We ran DFT (r2SCAN) on NaSr3Be3(BO3)3F4 (space group R3m) and found that its enthalpy of formation is -3.17 eV/atom.
When YAg3P2S8 (space group C2/c, monoclinic) is calculated with r2SCAN+rVV10, the enthalpy of formation is -0.68 eV/atom.
When Al4CO4 (space group Cmc2_1, orthorhombic) is calculated with DFT (r2SCAN), the enthalpy of formation is -2.51 eV/atom. Experimentally, it has a formation enthalpy of -2303 kJ/mol (powder, 298.15 K, vapour pressure measurements).
We ran DFT (r2SCAN) on HoTiO3Cl (space group C2/m, monoclinic) and found that its enthalpy of formation is -3.43 eV/atom.
When Sr16Al24CO48Se3 (space group F-43m) is calculated with DFT (r2SCAN), the enthalpy of formation is -3.15 eV/atom.
When HoAuTeS (space group P3m1, trigonal) is calculated with r2SCAN+rVV10, the enthalpy of formation is -1.15 eV/atom.
When Ti2V4O9 (space group P-3c1, trigonal) is calculated with r2SCAN+rVV10, the enthalpy of formation is -2.96 eV/atom.
When Y5GeTe4 (space group I4/m) is calculated with r2SCAN+rVV10, the enthalpy of formation is -1.54 eV/atom.
We ran HSEsol on BiIn31Te32S16 (space group Cm, monoclinic) and found that its enthalpy of formation is -0.45 eV/atom.
We ran DFT (PBEsol) on Ta16C8SbAs7 (space group P-6m2, hexagonal) and found that its enthalpy of formation is -0.62 eV/atom.
We ran DFT (r2SCAN) on Be36(CPN)(CN2)35 (space group Fmm2) and found that its enthalpy of formation is -0.51 eV/atom.
We ran DFT (r2SCAN) on L12 Co3Pt and found that its enthalpy of formation is -0.08 eV/atom.
We ran DFT (r2SCAN) on TaS (space group P-6m2, hexagonal) and found that its enthalpy of formation is -0.80 eV/atom.
We ran DFT (r2SCAN) on NaSnF5 (space group C2/c, monoclinic) and found that its enthalpy of formation is -2.83 eV/atom.
When Ni4Ir2In2C (space group P4/mmm) is calculated with DFT (r2SCAN), the enthalpy of formation is -0.08 eV/atom.
When InV2O5 (space group Cmcm, orthorhombic) is calculated with DFT (r2SCAN), the enthalpy of formation is -2.36 eV/atom.
We ran r2SCAN+rVV10 on Ca3VN3 (space group Cmcm, orthorhombic) and found that its enthalpy of formation is -1.31 eV/atom.
We ran r2SCAN+rVV10 on Cs3PdBr5 (space group P4/mbm, tetragonal) and found that its enthalpy of formation is -1.51 eV/atom.
We ran DFT (r2SCAN) on AgSb2S3Cl (space group P2_1/m, monoclinic) and found that its enthalpy of formation is -0.40 eV/atom.
We ran DFT (r2SCAN) on AlGeSe (space group R-3m, rhombohedral) and found that its enthalpy of formation is -0.59 eV/atom.
When La3Ru2B2N3 (space group I4/mmm, tetragonal) is calculated with DFT (r2SCAN), the enthalpy of formation is -1.14 eV/atom.
We ran DFT (r2SCAN) on LuGa(BO3)2 (space group R-3, rhombohedral) and found that its enthalpy of formation is -2.82 eV/atom.
When Ba8MgSn7O16 (space group Cm, monoclinic) is calculated with r2SCANh, the enthalpy of formation is -2.24 eV/atom.
When CeCo2Zn (space group P6_3/mmc, hexagonal) is calculated with DFT (r2SCAN), the enthalpy of formation is -0.12 eV/atom.
We ran DFT (r2SCAN) on Ti6PdGaN2 (space group Amm2, orthorhombic) and found that its enthalpy of formation is -1.13 eV/atom.
We ran BEEF-vdW on HfPd6Sn (space group P4/mmm) and found that its enthalpy of formation is -0.67 eV/atom.
When MnPd5Sb (space group P4/mmm, tetragonal) is calculated with DFT (r2SCAN), the enthalpy of formation is -0.43 eV/atom.
We ran DFT (r2SCAN) on Y5Pd2Cd (space group I4/mcm, tetragonal) and found that its enthalpy of formation is -0.56 eV/atom.
When Sn5SbTe4 (space group I4/mmm) is calculated with r2SCAN+rVV10, the enthalpy of formation is -0.21 eV/atom.
We ran r2SCANh on Sr23ScSn4O32 (space group Cmmm, orthorhombic) and found that its enthalpy of formation is -2.78 eV/atom.
We ran DFT (r2SCAN) on Ba4Nb2O9 (space group P6_3/m, hexagonal) and found that its enthalpy of formation is -3.15 eV/atom.
We ran DFT (r2SCAN) on PrCuGe (space group P6_3/mmc, hexagonal) and found that its enthalpy of formation is -0.73 eV/atom.